DFT results

Mn3Sn [P63/mmc] by DFT (PBEsol) -> DOS near EF (about ±0.2 eV) 0.980 states/eV per atom, spin polarization near the Fermi level 18.68 %, largest on-site spin moment 1.647 Bohr magnetons [experiment: ordered moment = 3 μB (for Mn, by neutron diffraction)]
Cd2SeTe [P4/mmm] by DFT (PBE) -> DOS near EF (about ±0.2 eV) 0.299 states/eV per atom, Fermi-surface average of vF 4.794 10⁵ m/s
AgAl [Cmmm] by DFT-LDA -> DOS near EF (about ±0.2 eV) 0.279 states/eV per atom, Fermi-surface average of vF 10.63 10⁵ m/s
Hf4PtMg [C2/m] by DFT (r2SCAN) -> DOS near EF (about ±0.2 eV) 0.611 states/eV per atom